Simulation summary

We ran HSE06 on In5P2As3 (Imm2) (+1.5% biaxial strain in the (010) plane, other dimensions held) and found that its computed smallest valence-to-conduction band gap at the same k-point is 0.517 eV. When In5P2As3 (alloy, F-43m) is measured, the band gap is 0.79 eV (film, 77 K, photoluminescence).
When rhombohedral Si1 Sn1 (R-3m, #166) is calculated with PET-OMat-S (machine-learned potential), the mean atomic volume is 27.9 Å³/atom.
When monoclinic Ba3 P3 V1 (P2₁/c, #14) is calculated with PBE, the mean atomic volume is 29.6 Å³/atom.
When cubic Co7 Ge6 Hf4 (Im-3m, #229) is calculated with PBE, the mean atomic volume is 14.2 Å³/atom.
When orthorhombic O6 Sn1 Sr2 Zr1 (Amm2, #38) is calculated with MACE-MPA-0 (machine-learned potential), the mean atomic volume is 14.3 Å³/atom.
We ran LDA on monoclinic Ag1 In2 Ni1 (C2/m, #12) and found that its electronic DOS in a window of about ±0.4 eV centered on the Fermi energy is 0.400 states/eV per atom.
When rhombohedral Cs2 O1 (R-3m, #166) ((0001) biaxial strain, ε = -2%) is calculated with HSE06@PBE, the computed smallest valence-to-conduction band gap at the same k-point is 2.366 eV. As measured, unstrained Cs2 O1 (R-3m) has a smallest direct gap of 2.2 eV (powder, 4.2 K, optical absorption).
When 1T-ZrSe₂ is calculated with LAK (remark: doubtful: it includes the strain energy of another functional's geometry), the formation enthalpy is -1.48 eV atom⁻¹.
We ran WC on trigonal Al1 In1 P1 Sb1 (P3m1, #156) (same cell size and shape as InGaPSb) and found that its electronic DOS in a window of about ±0.2 eV centered on the Fermi energy is 0.088 states/eV per atom.
When trigonal C2 Ge3 Si1 (P3m1, #156) is calculated with r2SCAN+rVV10, the formation enthalpy is 0.43 eV atom⁻¹.
We ran WC on Ba2LaCu3O7 (Pmmm) (-1% biaxial strain in the (001) plane) and found that its electronic DOS in a window of about ±0.4 eV centered on the Fermi energy is 0.470 states/eV per atom.
When zinc blende GaAs (F-43m, #216) (+2% [111] uniaxial strain) is calculated with bond-order (force field) (remark: without LO-TO splitting), the highest optical phonon frequency at Γ is 302 1/cm. In the lab, unstrained GaAs (F-43m) shows a highest zone-centre phonon of 269 cm⁻¹ (far-infrared ellipsometry).
When cubic perovskite SrCoO3 (Pm-3m) (spins ferromagnetic) is calculated with MS2, the magnetic moment per atom is 0.48 Bohr magnetons per atom. In the lab, SrCoO3 (cubic perovskite, Pm-3m) shows a saturation moment per atom of 0.5 μB.
We ran SevenNet-l3i5+D3(BJ) (machine-learned potential) on rhombohedral Cd1 Mg1 O6 Sn2 (R3, #146) and found that its C44 is 47.64 GPa, its polycrystalline Poisson's ratio ν (Hill average) is 0.317, its speed of sound (longitudinal, polycrystalline) is 5.850 km/s, its isotropic aggregate VS is 3.030 km/s and its Debye temperature (elastic) is 437.3 K.
We ran PBEsol on Pb4S3Se (Imma) and found that its formation enthalpy is -0.55 eV atom⁻¹.
When a sheet of CuCl2 (+3% uniaxial strain in its plane, at right angles to a shortest lattice vector, other dimensions held) is calculated with r2SCAN (remark: doubtful), the VBM depth below vacuum is 7.07 eV.